First-principles data

According to GGA-PBEsol, magnesite (MgCO3) has a calculated smallest valence-to-conduction band gap at the same k-point of 5.569 eV. According to LAK, Ga3PAs2 in I-4m2 (on the lattice of Al3PAs2) has a calculated smallest valence-to-conduction band gap at the same k-point of 1.592 eV. According to GGA-PBE, Sc5In2N7 in C2/m (C2/m order with 33% unlike pairs) has a calculated smallest valence-to-conduction band gap at the same k-point of 0.977 eV. At the HSE06@PBE level, K2ZnSiSe4 in I-4 shows a calculated smallest valence-to-conduction band gap at the same k-point of 3.071 eV. At the GLLB-SC level, CuAu-ordered GaInP2 in P-4m2 (+0.8% biaxial strain in the (001) plane) shows a calculated smallest valence-to-conduction band gap at the same k-point of 1.804 eV. In the lab, unstrained Ga0.5In0.5P (alloy, F-43m) shows a band gap of 1.92 eV (298 K, totally disordered alloy, near 1:1 Ga:In). According to HSE06, Sr2TiSnO6 in I4/m (+1% uniaxial strain along [001]) has a calculated smallest valence-to-conduction band gap at the same k-point of 4.361 eV. According to GW (G₀W₀@PBE), Na3SI in Pm-3m has a calculated smallest valence-to-conduction band gap at the same k-point of 4.164 eV. According to HSE06@PBE, W3MoSe4Te4 in Pm (-1.2% uniaxial strain along [100]) has a calculated smallest valence-to-conduction band gap at the same k-point of 1.331 eV. At the B3LYP level, SnZnO2 in P3m1 shows a calculated smallest valence-to-conduction band gap at the same k-point of 1.609 eV. According to HSE06, LuScSi2O7 in C2 (-2.25% uniaxial strain along [100]) has a calculated smallest valence-to-conduction band gap at the same k-point of 6.739 eV. At the HSE06@PBE level, CaSn2CdO4 in Pm (at 3 GPa) shows a calculated smallest valence-to-conduction band gap at the same k-point of 1.985 eV. According to HSE06@PBE, laffittite (AgHgAsS3) (+1% biaxial strain in the (001) plane, other dimensions held) has a calculated smallest valence-to-conduction band gap at the same k-point of 2.223 eV. As measured, unstrained AgHgAsS3 (Cc) has a band gap of 1.9 eV (powder). According to GGA-PBEsol, GeSiO4 in Fmmm (at 8 GPa) has a calculated smallest valence-to-conduction band gap at the same k-point of 4.574 eV. According to HSE06@PBE, MgAl2O4 in R3m has a calculated smallest valence-to-conduction band gap at the same k-point of 6.226 eV. At the HSE06 level, BaAl2TiO6 in P4/mmm (on the lattice of BaAl2HfO6) shows a calculated smallest valence-to-conduction band gap at the same k-point of 1.706 eV. At the revPBE level, a 2D slab of Sn2GeZnO4 shows a calculated smallest valence-to-conduction band gap at the same k-point of 2.583 eV. According to PBE0@PBE, Y2InGaO6 in P-6m2 has a calculated smallest valence-to-conduction band gap at the same k-point of 4.953 eV. At the HSEsol level, Pb2SnTiS6 in Amm2 shows a calculated smallest valence-to-conduction band gap at the same k-point of 2.197 eV. At the HSE06@PBE level, SrLaGaO4 in I4mm (-0.75% biaxial strain in the (110) plane) shows a calculated smallest valence-to-conduction band gap at the same k-point of 5.429 eV. According to MS2, HfZrO4 in P-4m2 has a calculated smallest valence-to-conduction band gap at the same k-point of 4.659 eV. According to HSE06@PBE, PbZrO3 in Pnma (+3% uniaxial strain along [010]) has a calculated smallest valence-to-conduction band gap at the same k-point of 3.721 eV. According to PW91, wurtzite ZnO has a calculated smallest valence-to-conduction band gap at the same k-point of 0.963 eV. Experimentally, ZnO (P63mc) has a band gap of 3.4 eV (0 K). According to HSE06@PBE, Ga3Al2BN6 in Cm (at 4 GPa) has a calculated smallest valence-to-conduction band gap at the same k-point of 4.531 eV. At the GGA-PBEsol level, GaVO4 in Pmc21 (-3% biaxial strain in the (001) plane) shows a calculated smallest valence-to-conduction band gap at the same k-point of 1.489 eV.